Computed values

CoPt2Ni8 (C2/m) / PBEsol+SOC / density of states within about 0.4 eV of the Fermi energy 1.407 states/eV per atom / maximum local spin moment 1.839 Bohr magnetons / largest orbital moment magnitude on any atom 0.084 Bohr magnetons
CaLa5S8 (I-4) / DFT (PBEsol) / lowest Γ-point phonon frequency excluding acoustic modes (imaginary reported as negative) 80.83 cm⁻¹
Pb2SeTe (Pmn21) / GW (G0W0@r2SCAN) / computed bandgap energy 0.98 eV; vs lab value: PbSe0.5Te0.5 (alloy, Fm-3m): band gap = 0.3 eV (300 K, optical gap)
La4SbTe3 (Cmmm), on the lattice of La4AsTe3 / DFT (r2SCAN) / mean nearest-neighbor separation 3.195 Å / average of the 6 shortest interatomic distances from the Sb site 3.177 Å
Ta3VRh2 (Fmm2) / hybrid DFT (HSE06) / atomic volume 16.3 Å³/atom
C10H12Cl2AuN4O2 (P-1) / HSE06+D3(BJ) (remark: doubtful: a missing or small moment may come from starting with too little spin, or none) / density of states within about 0.4 eV of the Fermi energy 0.080 states/eV per atom
TaCoNi2 (Amm2), -1.5% biaxial strain in the (001) plane / DFT (PBEsol) / optical reflectivity at a wavelength of 589 nm 62.21 % / refractive index at a wavelength of 589 nm 4.659 / extinction coefficient at 589 nm 4.159 / refractive index at a wavelength of 193 nm 1.216 / extinction coefficient at 193 nm 2.599
Mg4GaIn5 (P4/mmm) / SevenNet-0 (machine-learned potential) / lowest Γ-point phonon frequency excluding acoustic modes (imaginary reported as negative) 14.35 cm⁻¹
Pb3CdSnTe5 (R-3m), R3m order with 14% unlike pairs / DFT (PBEsol) / energy measured from that of the R3m ordering with an unlike-pair fraction of 29% 1.433 meV atom⁻¹
monoclinic Y2O3 (C2/m) / GLLB-SC / computed lowest direct band-gap energy E_dir 7.556 eV; vs lab value: Y2O3 (Ia-3): band gap = 5.7 eV
RbAlS2 (Immm) / DFT (PBEsol) / formation enthalpy -1.29 eV/atom
La8Sb3As2S3 (C2/m) / DFT (r2SCAN) / lattice parameter a 15.25 Å / lattice constant b 8.832 Å / unit-cell parameter c 8.819 Å / volumetric mass density 5.881 g/cm^3 / mean nearest-neighbor separation 3.092 Å / conventional unit cell angle β 125.0 deg
O1-nickel(IV) oxide, -0.8% uniaxial strain along [1-100] / HSE06+D3 / atomic volume 10.1 Å³/atom
Mg5Cd (Amm2) / DFT (r2SCAN) / formation enthalpy -0.04 eV/atom
wurtzite InP (P63mc), +1.5% shear strain between [0001] and [1-100] / DFT (PBEsol) / directional harmonic mean hole mass ⟨1/mh*⟩⁻¹ 0.145 m_e / E(ε) − E(0) 0.466 meV atom⁻¹ / stress in shear 0.400 GPa; vs lab value: InP (P63mc): hole mass = 0.25 m_e (nanostructure, in the basal plane, magneto-photoluminescence up to 29 T)
CaAg2S2 (P-3m1), at 20 GPa / HSE03 / electron effective mass 0.24 m_e
LaTiAl2O6 (P4/mmm), on the lattice of LaYAl2O6 / r2SCAN+rVV10 / net magnetic moment μ 0.10 Bohr magnetons per atom
Pt2AuSn4 (R-3m), +1% biaxial strain in the (0001) plane / DFT (r2SCAN) / computed bandgap energy 0.00 eV
Au8Ag (I4/mmm) / DFT (PBEsol) / density of states within about 0.2 eV of the Fermi energy 0.269 states/eV per atom
Eu2BiSb2 (Immm), at 1 GPa / DFT (PBEsol) / lattice parameter a 4.384 Å / lattice constant b 7.627 Å / unit-cell parameter c 8.705 Å / volumetric mass density 8.630 g/cm^3 / mean nearest-neighbor separation 3.163 Å / d_min(Eu–first shell) 3.272 Å
vanadium(V) sulfide (P21/m) / HSE06+D3(BJ) (remark: doubtful) / computed lowest direct band-gap energy E_dir 0.448 eV
Pb3HgSe2Te2 (R-3m) / DFT (PBEsol) (remark: doubtful: the gap is so narrow that the bands may be inverted) / directional harmonic mean hole mass ⟨1/mh*⟩⁻¹ 1.651 m_e
C18H10S4 (P-1), at 2 GPa / r2SCAN+rVV10 / computed bandgap energy 0.84 eV
thallium manganese trifluoride (Pm-3m), +1% uniaxial strain along [001] / hybrid DFT (HSE06) / computed bandgap energy 4.28 eV